Calculated properties

Formula	Symmetry	System	Functional	Remark	Result	experiment
InW	Pm-3m	-	PET-OMat-S (machine-learned potential)	-	enthalpy of mixing ΔH_mix with respect to pure Im-3m tungsten and Im-3m indium 964.9 meV per atom	-
CdHgSSe	R3m	(11-20) surface, 4.2 Å film	DFT (LDA)	-	mean NN distance 2.465 angstrom; z_max − z_min of the slab's atomic positions 2.723 angstrom; shortest interatomic distance d_min 2.426 angstrom	-
orthorhombic W2S3Se	Pmn2_1	I incorporated on the Se sublattice (ISe), 1 of 4 replaced	PBE0	-	calculated maximum bandgap in the neighbourhood of the Fermi energy 0.814 eV; calculated energy separation between the highest filled and lowest empty states 0.000 eV; maximum spin magnetic moment on a single atom 0.260 μB	-
InGaAlAs3	Imm2	(010) surface, 8.3 Å film	HSE06@PBE	-	IP 5.38 eV	-
graphite (C)	P6_3/mmc	2D slab, 2-layer slab	vdW-DF-cx	doubtful	E_vac − E_F 4.58 eV	C (graphene, P63/mmc): work function = 4.34 eV (monolayer, film)
Os	P63/mmc	neutral Os vacancy, under +1.5% of biaxial strain in the (0001) plane, 36-atom cell	DFT-PBEsol	-	near-Fermi-level density of states (DOS, window half-width ≈ 0.4 eV) 0.649 states/eV per atom	-
orthorhombic SnSO4	Pnma	2D slab, 1-layer	DFT (LDA)	-	IP 8.44 eV	-
orthorhombic WMoS4	Pmmn	-	SevenNet-l3i5+D3(BJ) (machine-learned potential)	-	E_f -0.99 eV atom⁻¹	-
orthorhombic AlB2N2P	Imm2	(100)-oriented surface, 6.4 Å thick layer	DFT-r2SCAN	doubtful: it includes the strain energy of another functional's geometry	γ_surf 2.04 J m⁻²	-
rhombohedral B2NP	R3m	(11-20)-oriented surface, 8.7 Å thick layer	DFT-PBE	-	IP 4.85 eV	-
Mg6CuSb	Amm2	Cd substituting for Mg (next to 2 Cu and 10 Mg), 8.33% Cd	DFT-r2SCAN	-	lattice parameter a 4.955 angstrom; lattice constant b 6.123 angstrom; lattice constant c 11.04 angstrom; average of the 12 shortest interatomic distances from the doping site 3.086 angstrom; atomic volume change ΔΩ/Ω_0 -1.590 %	-
2H-TaS2	-	2D slab, 1-layer	DFT-r2SCAN	-	E_vac − E_F 6.04 eV	TaS2 (P63/mmc): work function = 5.6 eV